Calculated properties

lead carbodiimide in C2/m by r2SCAN+rVV10 → highest hole effective mass in any crystal direction 16.81 mₑ, separation ΔE between the top valence band and the next lower band at the hole band edge 0.32 eV, smallest vertical gap to the next band up among states near the conduction band edge 0.69 eV, minimum splitting between the top two valence bands near the VBM 0.08 eV, mh* (lightest in-plane direction) 0.35 mₑ, maximum-to-minimum intralayer mh* ratio 6.6
L10 PdZn by PBEsol → e-ph-limited resistivity at 300 K, minimised over current direction 2.54 μΩ-cm, resistivity anisotropy ρ_max/ρ_min 1.87, phonon contribution to the electrical resistivity at 77 K (Ziman formula) 0.67 μΩ-cm, phonon-limited (1/ρ)(dρ/dT) at T = 300 K 0.35 % per K, Drude relaxation time at 300 K 24.9 fs, Drude plasma frequency ωp from PBEsol 7.30 eV
CaCuH in Cmcm by r2SCAN → theoretical energy band gap 0.00 eV
BiSn2Te2 in I4/mmm, temperature: 800 by PET-MAD, by classical dynamics at 300 K → linear thermal expansivity at 300 K by molecular dynamics using a universal machine-learned force field 21.6 ppm/°C
K2C2O4·H2O in C2/c by r2SCAN+rVV10 → D_calc 2.27 g/cm^3, energy relative to the most stable decomposition products 47 meV atom⁻¹, atomisation energy per atom 4.84 eV per atom
NaAlTe2 in I-42d by r2SCAN+rVV10 → D_calc 3.84 g/cm^3, atomisation energy per atom 3.27 eV per atom
TlSe-type KInS2 in I4/mcm by r2SCAN → ΔHf -1.14 eV per atom
Li2SrV2O7 in I4/mmm by r2SCAN → separation ΔE between the top valence band and the next lower band at the hole band edge 0.02 eV, smallest vertical gap to the next band up among states near the conduction band edge 0.01 eV, minimum splitting between the top two valence bands near the VBM 0.00 eV
LaIrSi3 in I4mm by PBEsol, at 300 K with vibrations → mean atomic volume at T = 300 K from the PBEsol functional with lattice vibrations 17.93 Å3/atom; vs observed: volume = 17.99 Å³/atom (diffraction)
half-Heusler ScPtSb by PET-OMAD, quasi-harmonic to first order (on a structure that the potential relaxed and DFT didn't) → average linear thermal expansion coefficient at 300 K (machine-learning potential) 9.1 ppm/°C, mean linear thermal expansion coefficient from 300 to 1000 K predicted by a machine-learning potential 9.5 ppm/°C, average Grüneisen parameter at 300 K from a machine-learning potential 1.69, a-axis CTE at 300 K (MLIP) 9.1 ppm/°C, linear thermal expansion coefficient along the b axis at 300 K from a machine-learned potential 9.1 ppm/°C, MLIP-predicted c-axis CTE at 300 K 9.1 ppm/°C
Lu3Pd3SbAs2 in P-62m by PBEsol → magnetization M 0.00 μB/atom
Bi2GeO5 in Cmc2_1 by HSE06 → theoretical energy band gap 3.77 eV; vs observed: Bi2GeO5 (orthorhombic, Cmc21): optical gap = 3.35 eV (powder, nanostructure, from absorption edge near 370 nm, nanosheet microflowers, UV-vis diffuse reflectance)
Pb3GeTe4 in R3m by r2SCAN+rVV10 → D_calc 7.49 g/cm^3, energy relative to the most stable decomposition products 23 meV atom⁻¹, atomisation energy per atom 3.28 eV per atom
Li2Ba2SiH2 in P-3m1 by HSE06+D3 → theoretical smallest direct gap 0.99 eV, D_calc 3.74 g/cm^3
K2Ag3Cl in P321 by vdW-DF3-opt2 → ΔHf -0.63 eV per atom
Zn3V2O8 in P21/c by a learned potential, quasi-harmonic to first order, on a structure that the potential relaxed and DFT didn't → average linear thermal expansion coefficient at 300 K (machine-learning potential) 14.0 ppm/°C, mean linear thermal expansion coefficient from 300 to 1000 K predicted by a machine-learning potential 15.1 ppm/°C, average Grüneisen parameter at 300 K from a machine-learning potential 0.84, (∂P/∂T)_V at 300 K from a machine-learned interatomic potential 2.08 MPa/K; vs observed: Zn3V2O8 (Cmce): linear thermal expansion coefficient = 18.1 10⁻⁶/K (298 to 873 K, mean coefficient)
SbAsO4 in P2_1/m by r2SCAN+D4 → ΔHf -1.41 eV per atom
RhNbO4 in I-4m2 by vdW-DF-cx → D_calc 5.81 g/cm^3, density of states at the Fermi level 0.083 per eV per atom
HoVO4 in I41/a by PBEsol, of the electrons alone, at long wavelengths → refraction index 2.265, double refraction 0.107
CaSiI4 in P21/m by HSE06 → theoretical smallest direct gap 2.83 eV
BaAuH in P4/nmm by a learned potential, on a structure that the potential relaxed and DFT didn't → MLIP-relaxed volume (no DFT relaxation) 23.05 Å3/atom, energy of formation ΔEf from a machine-learned interatomic potential at the geometry optimized with that potential rather than DFT -0.439 eV per atom, energy relative to competing phases from a machine-learning potential, on a geometry optimized with the potential but not with DFT 198 meV atom⁻¹
Na2InAlTe4 in I-4 by r2SCAN+rVV10 → ΔHf -0.76 eV per atom
SrCaZr2O6 in Pmc2_1 by G0W0 from r2SCAN → smallest direct quasiparticle gap from G0W0 on top of r2SCAN 6.13 eV, ΔEg (direct minus fundamental, G0W0 from r²SCAN) 0.04 eV
As2TeS2 in P2_1/c by r2SCAN → clamped-ion permittivity ε∞ computed with the r2SCAN functional 9.25